## FeIr3 (space group P4/mmm), Pb substituting for Ir (site 2 of 2), 1 in 24
HSE06 results
remark: doubtful
total magnetic moment per cell: 1.446 μ_B

## cubic cobalt gallium germanide (Co$_{2}$GaGe) (space group Fm$\bar{3}$m, cubic), (110) surface, d$_{slab}$ = 4.0 Å
SevenNet-0 (machine-learned potential) results
surface energy: 1.09 J/m^2

## orthorhombic GeSi$_{3}$C$_{3}$Sn (010) (space group Amm2, orthorhombic), d$_{slab}$ = 17.2 Å
HSE06 results
theoretical E$_{g}$: 0.00 eV

## K2LiGaP2 (space group Ibam)
PET-OMAD-S (machine-learned potential) results
Θ$_{D}$ (elastic): 326.5 K

## rhombohedral La-Pt-Cu-Ga compound LaPt$_{4}$CuGa$_{2}$ (space group R$\bar{3}$m, rhombohedral)
MACE-MPA-0 (machine-learned potential) results
C$_{44}$: 34.13 GPa
Poisson's ratio (Hill): 0.385

## rhombohedral yttrium silver aluminum germanide (YAgAl$_{4}$Ge$_{2}$) (space group R$\bar{3}$m, rhombohedral)
PBEsol results
frequency of the lowest Γ-point optical mode (negative values denote imaginary frequencies): 56.64 1/cm

## monoclinic ordered Sn$_{0.2}$Ge$_{0.8}$Te (space group Cm, monoclinic), Bi replacing Te (site 5 of 5), 1 out of 15
LAK results
theoretical largest gap near E$_{F}$: 0.227 eV
theoretical ε(lowest unoccupied) − ε(highest occupied): 0.000 eV

## triclinic tantalum niobium vanadium carbide (TaNb$_{4}$VC$_{3}$) (space group P1, triclinic), neutral missing C atom (next to 4 Nb and 2 Ta), pure-element reservoirs, 36-atom supercell
HSE06 results
remark: doubtful: it includes the strain energy of another functional's geometry
formation energy E$_{f}$: 3.29 eV

## MnRuNiAl (space group F-43m), neutral Ni-on-Mn antisite, 32-atom cell, from the pure elements
r2SCAN+rVV10 results
formation energy E$_{f}$: 0.78 eV

## Au (space group Fm-3m)
PET-OMat-S (machine-learned potential) results
V/N: 17.9 Å3/atom
measured: volume 16.96 Å³/atom (diffraction)

## tetragonal lanthanum iridium gallium arsenide (La$_{2}$Ir$_{4}$GaAs$_{3}$) (space group P$\bar{4}$m2, tetragonal), neutral missing La atom, 30-atom simulation cell
HSE06 results
electronic DOS in a window of about ±0.4 eV centered on the Fermi energy: 0.352 states/eV per atom

## MgCu5 (space group C2/m), (110) surface, 10.0 Å film
PBEsol results
workfunction: 4.53 eV

## ScAgTe2O8 (space group Cmmm), (010) surface, 3.6 Å film
HSEsol results
CBM depth below vacuum: 5.24 eV

## orthorhombic ordered Y$_{2}$PTe$_{0.25}$Se$_{0.75}$ (space group Imm2, orthorhombic)
r2SCAN results
V/N: 24.3 Å3/atom

## monoclinic cesium rubidium rhodium oxide (Cs$_{2}$Rb$_{2}$RhO$_{4}$) (space group Cm, monoclinic)
SCAN results
maximum local spin moment: 1.621 μ_B
median energy of optical transitions: 6.064 eV

## Pt2Sn3 (space group P63/mmc), Cd substituting for Sn (10-fold site), 4.17% Cd
PBEsol results
electronic DOS in a window of about ±0.4 eV centered on the Fermi energy: 0.331 states/eV per atom